compound	space group	case	method	remark	me* [m₀]	lab value
Al3P2Sb	No. 119	at the lattice parameters of Ga3P2Sb	DFT-PBEsol	doubtful	0.31	-
perovskite barium stannate	-	at p = 20 GPa	PW91	-	0.23	BaSnO3 (Pm-3m): electron mass 0.4 m_e (film, 298 K, La-doped, epitaxial on (001) SrTiO3, from thermopower vs carrier density)
CuAu-ordered InGaP2	No. 115	(001) in-plane biaxial strain of +2%	DFT-PBE	-	0.08	InGaP2 (alloy, F-43m): electron mass 0.092 m_e (film, optically detected cyclotron resonance)
ScInN2	P-4m2	-1% biaxial strain in the (001) plane	rSCAN	-	0.28	-
B4 magnesium selenide	-	(0001) in-plane biaxial strain of -2%	GLLB-SC	-	0.24	-
LiBGeO4	No. 82	(001) in-plane biaxial strain of -0.8%	DFT-PBEsol	-	0.58	-
zinc blende ZnS	-	at p = 3 GPa	PBEsol+D3	-	0.17	ZnS (F-43m) at ambient pressure: electron mass 0.2 m_e (infrared cyclotron resonance in pulsed fields)
Cu3La2AlO6	No. 12	-	DFT-r2SCAN	doubtful	0.92	-
GaAlN2	No. 156	(11-20) in-plane biaxial strain of +2%	PBEsol+D3	-	0.22	-
Y2ScGaN4	R-3m	-	DFT (LDA)	-	0.30	-
anatase titanium dioxide	No. 141	-	DFT-r2SCAN	-	0.62	electron mass 1 m_e (anatase, smallest effective mass, slightly oxygen-deficient)
CdCl2-type CdBr2	R-3m	+4.5% uniaxial strain along [11-20], other dimensions held	DFT (LDA)	-	0.24	-
B3 beryllium selenide	-	-	DFT-PBE	-	0.35	-
B2NP	P3m1	+1.5% biaxial strain in the (0001) plane, other dimensions held	DFT (LDA)	-	0.41	-
MgZn2S3	P3m1	-	DFT-PBEsol	-	0.19	-
rutile tin dioxide	No. 136	-	revPBE+D3	doubtful: the gap is so narrow that the bands may be inverted	0.13	electron mass 0.3 m_e (density-of-states)
Mg6Sb3As	Cm	-	DFT (LDA)	doubtful: the gap is so narrow that the bands may be inverted	0.23	-
zinc blende gallium phosphide	No. 216	(001) in-plane biaxial strain of +1.6%	DFT-PBEsol	-	0.32	unstrained GaP (zincblende, F-43m): electron mass 0.35 m_e (X minimum)
antifluorite lithium selenide	-	at p = 3 GPa	r2SCAN+D4	-	0.36	-
rock salt calcium oxide	-	+1.6% axial strain in the [111] direction	DFT (LDA)	-	0.55	unstrained CaO (phase not stated): electron mass 0.68 m_e (700 to 800 K, polaron, Hall mobility)
rock salt lithium chloride	No. 225	-	r2SCAN+D3(BJ)	-	0.47	-
CdAlInSe4	No. 82	-	DFT (LDA)	-	0.13	-
zinc blende silicon carbide	-	+2% [110] uniaxial strain, lateral dimensions fixed	PBE+D3	doubtful	0.30	unstrained SiC (zincblende, F-43m): electron mass 0.31 m_e
Cd2SSe	No. 115	+2% axial strain in the [001] direction	DFT-PBEsol	-	0.07	-
half-Heusler TiPdSn	-	-	DFT (LDA)	-	0.87	-
cubic diamond (carbon)	-	-	DFT-PBE	-	0.40	electron mass 0.386 m_e (diamond, single crystal, conductivity, time-resolved cyclotron resonance)
Cu2SiO3	No. 36	-	DFT-PBE	-	0.74	-
ScAlP2	No. 156	-	DFT-r2SCAN	-	0.77	-
Mg2SiO4	Fd-3m	-	DFT-PBEsol	-	0.38	-
GaAlP2	P-4m2	+3.6% biaxial strain in the (110) plane	DFT-PBEsol	-	0.33	-
zinc blende cadmium sulfide	No. 216	at p = 4 GPa	DFT-PBE	-	0.13	CdS (phase not stated) at ambient pressure: electron mass 0.21 m_e (averaged effective mass)
rock salt strontium telluride	-	(001) in-plane biaxial strain of +1.6%	WC	doubtful	0.35	-